orthorhombic BP (#42); HSE; calculated direct band gap 1.327 eV; vs measured: BP (F-43m): smallest direct gap = 4.25 eV (film, photo- and electroreflectance)